| Formula | Space group | System | Theory | Remark | Result | expt. |
|---|---|---|---|---|---|---|
| (11-20) Pb3SSe2 surface | P-3m1, trigonal | thickness t = 4.3 Å | r2SCAN | - | ionisation energy 5.03 eV | - |
| Cu2S | P43212 | (001) surface, 13.0 Å film | r2SCAN | - | calculated minimum direct band gap 1.211 eV | Cu2S (γ): smallest direct gap = 1.7 eV (film, 300 K, transmission and reflection) |
| NbNi3 | Pmmn | (100) surface, 8.4 Å film | optB86b-vdW | doubtful: it includes the strain energy of another functional's geometry | surface energy σ 2.51 J m⁻² | - |
| Y2Sc2InN5 | I4mm, tetragonal | - | MACE-MPA-0+D3(BJ) (machine-learned potential) | without LO-TO splitting | top zone-centre optical mode 627 cm-1 | - |
| (100) MnP-type NiGe surface | - | thickness t = 8.1 Å | PBE | - | WF 4.60 eV | - |
| rutile NiF2 | P42/mnm | Cr substituting for Ni, 1 in 8 | PBEsol | not the ground state; doubtful | substitutional energy -2.18 eV | - |
| HfZrGe2O8 | I-4, tetragonal | Bi_Ge (site 2 of 2), on 1 of 4 sublattice sites | WC | doubtful: it includes the strain energy of another functional's geometry | substitutional energy 3.62 eV | - |
| Ti5AlI2 | I4/mmm, tetragonal | two-dimensional (2D) nanosheet, 1 ML | PBE+D3(BJ) | - | E_f -0.37 eV/atom | - |
| (11-20) TaNbC2 surface | P-6m2, hexagonal | thickness t = 9.3 Å | PBE | - | avg. NN distance r_NN 2.160 Å; distance between the top and bottom atomic planes of the slab 7.670 Å; closest atom–atom distance 2.054 Å | - |
| PbTiO3 | P4mm | neutral Ti vacancy, 30-atom cell, from the pure elements | PET-OMAD-S+D3(BJ) (machine-learned potential) | - | formation enthalpy 12.03 eV | - |
| HfZrSnSe6 | P312, trigonal | - | r²SCAN+rVV10+SOC | - | calculated E_g 0.00 eV | - |
| (110) Sr2InPO6 surface | Fm-3m, cubic | thickness t = 10.9 Å | PBEsol | - | ionisation energy 5.26 eV | - |
| (010) Al2GeSiO7 surface | Cm, monoclinic | thickness t = 3.9 Å | PBE | - | electron affinity (EA) 4.54 eV | - |
| (001) AuGa surface | Pnma, orthorhombic | thickness t = 12.6 Å | PBEsol+D3 | doubtful: it includes the strain energy of another functional's geometry | surface energy σ 1.52 J m⁻² | - |
| (11-20) wurtzite ZnTe surface | - | thickness t = 6.5 Å | HSE06@PBE | - | calculated minimum direct band gap 2.945 eV | ZnTe (P63mc): optical gap = 3.13 eV (nanostructure, 1.5 nm, (11-20) face, UV-Vis absorption) |
| orthorhombic GeS | - | two-dimensional (2D) nanosheet, thickness of 3 layers | PBE0@PBE | - | ionisation energy 5.58 eV | GeS (orthorhombic (GeS-type, Pnma)): ionisation energy = 5.7 eV (photoemission) |